Calculated properties

Neutral interstitial Ti (Tiᵢ) in hafnium titanium oxide (HfTi₃O₈) (space group Cm, No. 8) (36-site supercell) was studied in DD-RSH-CAM, where its computed widest gap in the density of states around EF equals 3.649 eV and its computed HOMO-LUMO energy gap ΔEHL equals 1.594 eV.
Neutral antisite Br on the Cl sublattice (Br_Cl) in RbBrCl₂ (space group R3̄m, No. 166) (48 atoms per supercell, pure elements as reference) was studied in HSE06 (remark: doubtful: it includes the strain energy of another functional's geometry), where its energy of formation equals 0.2 eV.
Within PBEsol, BaAu2Ga2 (space group P4/nmm) is found to have a density of states within about 0.4 eV of the Fermi energy of 0.544 states/eV per atom.
Within PBEsol, the (001) facet of zirconium titanium carbide (Zr₄TiC₅) (space group I4/mmm, No. 139) (t_film = 11.5 Å) is found to have a density of states within about 0.2 eV of the Fermi energy of 0.169 states/eV per atom.
The (010) surface of In4NP2As (space group Cm) (10.1 Å film) was studied in r²SCAN+rVV10, where its valence band maximum below the vacuum level equals 5.3 eV.
The (110) facet of Ti-Ir-Zn-Ga compound TiIrZnGa (space group F4̄3m, No. 216) (t_film = 8.6 Å) was studied in PBEsol, where its specific surface energy equals 1.7 J m-2.
Within PBEsol, a neutral Ru-site vacancy (V_Ru) (site 2 of 3) in Ti-Ru-Ir-Al compound Ti₂Ru₃Ir₃Al₄ (space group Imm2, No. 44) (24 atoms per supercell, pure elements as reference) is found to have an energy of formation of 2.2 eV.
Within PBEsol, zinc copper nickel selenide (Zn₂Cu₃NiSe₈) (space group Imm2, No. 44) is found to have a density of states within about 0.4 eV of the Fermi energy of 0.723 states/eV per atom and an E_mix (ref. Zn₅NiSe₈ and Cu₅NiSe₈, both F4̄3m) of 7.542 meV atom⁻¹.
A neutral Cs vacancy in CsTe2O6 (space group Fd-3m) (36-atom cell, from the pure elements) was studied in HSE06 (remark: doubtful: it includes the strain energy of another functional's geometry), where its energy of formation equals 3.5 eV.
A neutral O-site vacancy (v_O) (3-fold site) in vanadium niobium oxide (VNbO₄) (space group C2/c, No. 15) (24 atoms per supercell, pure elements as reference) was studied in r2SCAN, where its energy of formation equals 4.3 eV.
Cd₄SeTeS₂ (space group Amm2, No. 38) was studied in PET-OMAD-S (machine-learned potential), where its speed of sound (shear waves, polycrystal) equals 1.673 km/s and its Debye temperature from elastic wave velocities equals 185.3 K.
Within r2SCAN, the (010) facet of barium strontium tin antimonide (Ba₂SrSn₂Sb₄) (space group C2/m, No. 12) (t_film = 8.0 Å) is found to have a density of states within about 0.2 eV of the Fermi energy of 0.244 states/eV per atom.
Within HSE06, Ti replacing Hf (Ti_Hf) (4-fold site) in Hf₃NbCN₂ (space group I4mm, No. 107) (site fraction 1/15) is found to have a density of states within about 0.4 eV of the Fermi energy of 0.337 states/eV per atom.
In2GaTeSe2 (space group Cm) was studied in HSE06+D3, where its computed direct band gap equals 1.238 eV.
Within PBEsol, the Sc-Pd-Au-Ag compound ScPdAuAg (space group I4̄m2, No. 119) is found to have a bulk elastic modulus of 145 GPa.
When TiCo2Al (Fm-3m) is measured, the ordered moment is 0.35 μB (for Co). Within PBEsol+SOC, Heusler TiCo₂Al is found to have a density of states within about 0.4 eV of the Fermi energy of 0.586 states/eV per atom, a highest spin magnetic moment among all atomic sites of 0.572 Bohr magnetons and a magnitude of the largest atomic orbital magnetic moment of 0.014 Bohr magnetons.
Within r2SCAN, a 2D sheet of TaSn₃SSe₇ (space group Pm, No. 6) (1L) (remark: doubtful: it includes the strain energy of another functional's geometry) is found to have a heat of formation of -0.5 eV per atom.
Within r2SCAN, Sn replacing Bi (Sn_Bi) in Pd-Al-Bi compound Pd₉Al₂Bi (space group P4/mmm, No. 123) (site fraction 1/4) is found to have a lattice parameter a of 3.979 angstrom, a unit-cell parameter c of 11.64 angstrom and a lattice volume change on a per-atom basis of -0.229 %.
Within DD-r²SCANH, Co replacing Cu (Co_Cu) in beryllium copper gallium selenide (Be₂CuGaSe₄) (space group I4̄2m, No. 121) (site fraction 1/4) (remark: doubtful) is found to have a computed widest gap in the density of states around EF of 0.921 eV and a computed HOMO-LUMO energy gap ΔEHL of 0.893 eV.
Within LDA, a neutral Zr vacancy in Hf2Zr2SnSe10 (space group P-3m1) (45-atom cell, from the pure elements) (remark: doubtful: it includes the strain energy of another functional's geometry) is found to have an energy of formation of 7.7 eV.
The (110) surface of Ti3PN (space group Cmcm) (6.0 Å film) was studied in PBEsol, where its density of states within about 0.2 eV of the Fermi energy equals 0.909 states/eV per atom.
Within HSE06, a (010)-oriented slab of IrAsTe (≈12 Å thick, Te → Se substitution at the outermost Te sites) is found to have a computed direct band gap of 1.536 eV.
Within r²SCAN+rVV10, the (10-10) surface of BaAu5 (space group P6/mmm) (16.0 Å film) (remark: doubtful: it includes the strain energy of another functional's geometry) is found to have a specific surface energy of 1.2 J m-2.
RbFeO₆I (112̄0) (space group P312, No. 149) (t_film = 7.5 Å) was studied in r2SCAN, where its specific surface energy equals 0.7 J m-2.
Within PBEsol, S replacing O (S_O) in VOF₂ (space group Pnn2, No. 34) (site fraction 1/8) is found to have a net spin magnetization integrated over the cell of 8 Bohr magnetons.
hafnium titanium niobium telluride (HfTiNbTe₆) (space group Cm, No. 8) was studied in BEEF-vdW, where its heat of formation equals -0.6 eV per atom.
As measured, Ni2Si (anti-PbCl2 type, low-temperature form, Pnma) has a formation enthalpy of -132 kJ/mol, or -0.455 eV/atom (298 K). nickel silicide (Ni₂Si) (space group P4/nmm, No. 129) was studied in PBEsol, where its heat of formation equals -0.5 eV per atom.
lithium calcium silver phosphide (Li₂CaAg₂P₂) (space group R3̄m, No. 166) was studied in PBEsol, where its elastic constant C33 equals 93.16 GPa, its elastic constant C44 equals 28.04 GPa, its ν_VRH equals 0.258, its polycrystalline longitudinal elastic wave velocity vl equals 4.852 km/s, its speed of sound (shear waves, polycrystal) equals 2.772 km/s and its Debye temperature from elastic wave velocities equals 357.8 K.
Within LDA (VWN), the (010) facet of Ti-Ta-Mo compound TiTa₂Mo (space group Immm, No. 71) (t_film = 9.2 Å) is found to have a density of states within about 0.2 eV of the Fermi energy of 1.108 states/eV per atom.
Cu₂HgSiTe₃S (space group Cm, No. 8) was studied in PBEsol, where its E_mix (ref. Cu₂HgSiTe₄ and Cu₂HgSiS₄, both I4̄2m) equals 21.21 meV atom⁻¹.
WV₂O₅N (space group Cmm2, No. 35) (close dopant pair) was studied in HSEsol, where its density of states within about 0.4 eV of the Fermi energy equals 0.032 states/eV per atom, its spin polarization around the Fermi energy equals 99.36 %, its net spin magnetization integrated over the cell equals 6 Bohr magnetons and its highest spin magnetic moment among all atomic sites equals 1.494 Bohr magnetons.
Within PBEsol, VMn (space group Pm-3m) is found to have a density of states within about 0.4 eV of the Fermi energy of 0.507 states/eV per atom.